| Formula | Space group | Case | Theory | Remark | Result | experiment |
|---|---|---|---|---|---|---|
| orthorhombic Co₂W₂CS | No. 31 | +1% uniaxial strain along [010] | SevenNet-0 (machine-learned potential) | - | energy relative to the unstrained cell 0.565 meV/atom; uniaxial stress, positive in tension 1.571 GPa | - |
| L12 PbPt₃ | - | - | EAM (force field) | - | longitudinal speed of sound in a polycrystal 2.648 km/s; transverse speed of sound in a polycrystal 0.636 km/s; elastic Debye temperature 81.35 K | - |
| tetragonal SnHfSr₂O₆ | No. 87 | - | SevenNet-0 (machine-learned potential) | - | lowest optical phonon at the zone centre (negative if imaginary) -79.96 cm⁻¹ | - |
| tetragonal CuNaRbBr₄ | No. 119 | - | HSE06 | - | largest spin moment on one atom 0.556 μB | - |
| CdZnSSe | Pmm2 | -0.8% biaxial strain in the (001) plane | GLLB-SC | - | calculated smallest direct gap 1.844 eV | Cd0.5Zn0.5S0.5Se0.5 (wurtzite, P63mc): band gap 2.43 eV (film, 300 K, optical transmission) |
| triclinic RuLaBa₂O₆ | No. 2 | - | LDA | - | largest spin moment on one atom 1.867 μB | ordered moment 1.96 μB (powder, for Ru, neutron diffraction) |
| monoclinic Zr₃Hf₃N₄O₆ | No. 8 | +3% uniaxial strain along [010] | PBE | doubtful | hole mass (harmonic mean over directions) 3.166 m_e | - |
| tetragonal Hf₂Ti₃C₂N₃ | No. 139 | +1.6% biaxial strain in the (001) plane | LAK | - | volume 11.3 Å³/atom | - |
| monoclinic Pb₂SiC | No. 8 | - | WC | - | calculated band gap 0.00 eV | - |
| tetragonal GaInCu₂Se₄ | No. 82 | +1.5% biaxial strain in the (100) plane | PBEsol | - | lattice constant c 11.55 Å; density 5.632 g/cm³; mean distance to the nearest neighbour 2.435 Å; shortest distance from Se to its first shell of neighbours 2.399 Å; longest distance from Se to its first shell of neighbours 2.613 Å; strain normal to the (100) plane -1.959 % | - |
| trigonal CdPbI₄ | No. 156 | +1.2% biaxial strain in the (0001) plane | PET-OMAD-S+D3(BJ) (machine-learned potential) | - | lowest optical phonon at the zone centre (negative if imaginary) 20.62 cm⁻¹ | - |
| monoclinic TiGeSiO₆ | No. 3 | -3% biaxial strain in the (001) plane, other dimensions held | PBEsol | doubtful | electron effective mass 3.57 m_e | - |
| tetragonal IrCo₂ | No. 139 | on the lattice of Co2Cu | r2SCAN | - | calculated band gap 0.00 eV | - |
| tetragonal Co₂RhTa | No. 123 | - | PBEsol | - | volume 12.5 Å³/atom | - |
| trigonal Ga₄SeS₃ | No. 156 | +1.5% biaxial strain in the (0001) plane, other dimensions held | PBE+D3(BJ) | - | electron effective mass 0.17 m_e | - |
| orthorhombic Ti₃NbO₈ | No. 25 | - | r2SCAN | - | formation energy -3.09 eV/atom | - |
| cubic Al₃GaN₄ | No. 215 | -3% biaxial strain in the (001) plane, other dimensions held | PBE | - | energy relative to the unstrained cell 28.86 meV/atom; mean in-plane stress, positive in tension -14.49 GPa | - |
| rhombohedral InAlGaScO₆ | No. 146 | -1.5% uniaxial strain along [0001] | LDA | - | lowest optical phonon at the zone centre (negative if imaginary) 153.5 cm⁻¹ | - |
| tetragonal Ni₆PtFe | No. 123 | +3% biaxial strain in the (001) plane | PET-OMat-S (machine-learned potential) | - | volume 11.8 Å³/atom | - |
| tetragonal TaInSr₂O₆ | No. 123 | - | SevenNet-0+D3(BJ) (machine-learned potential) | - | formation energy -2.72 eV/atom | - |
| B27-TiB | - | +1.12% shear strain between [001] and [010] | PBEsol | - | mean distance to the nearest neighbour 2.063 Å; shortest distance from B to its first shell of neighbours 1.798 Å; longest distance from B to its first shell of neighbours 1.811 Å | - |
| tetragonal In₂AsP | No. 115 | +1.2% biaxial strain in the (001) plane | PBE | doubtful: the gap is so narrow that the bands may be crossed or inverted | calculated smallest direct gap 0.044 eV | - |
| AuSb | - | isolated sheet | PBE+D3(BJ) | doubtful | work function 4.09 eV | - |
| monoclinic Sn₂S₃Se | No. 8 | +1.2% biaxial strain in the (100) plane | PBE+D3(BJ) | doubtful | electron effective mass 0.34 m_e | - |
| monoclinic NbTa₂HfC₄ | No. 10 | +3% shear strain between [010] and [001] | r2SCAN | - | mean distance to the nearest neighbour 2.227 Å | - |
| orthorhombic AgBF₄ | No. 63 | - | LDA | - | volume 12.2 Å³/atom | AgBF4 (Pnma): volume 12.09 Å³/atom (diffraction) |
| trigonal MoVS₂Se₂ | No. 156 | +1.5% biaxial strain in the (0001) plane, other dimensions held | PBE+D3(BJ) | - | mean distance to the nearest neighbour 2.428 Å; shortest distance from V to its first shell of neighbours 2.353 Å; longest distance from V to its first shell of neighbours 2.500 Å | - |
| trigonal ZnMgTe₂ | No. 156 | +4.5% biaxial strain in the (11-20) plane | HSE06@PBE | - | calculated smallest direct gap 1.679 eV | - |
| seifertite (SiO₂) | - | at 8 GPa | PET-MAD-S 1.6+D3(BJ) (machine-learned potential) | - | volume 7.4 Å³/atom | SiO2 (P3221) at ambient pressure: volume 12.57 Å³/atom (diffraction) |
| tetragonal Co₃Ru₃MoTi | No. 99 | - | r2SCAN | - | volume 12.7 Å³/atom | - |
| β-FeB | - | +2.25% uniaxial strain along [010] | PBE | - | density of states within about 0.2 eV of the Fermi level 0.815 states/eV per atom; spin polarisation near the Fermi level -73.51 %; largest spin moment on one atom 1.209 μB; energy relative to the unstrained cell 3.068 meV/atom; uniaxial stress, positive in tension 5.289 GPa | unstrained FeB (Pnma): ordered moment 1.1 μB (for Fe, 4 K, magnetisation) |
| Ba2Bi2O5 | P21/c | +2.4% biaxial strain in the (001) plane | PBEsol | - | calculated smallest direct gap 1.935 eV | - |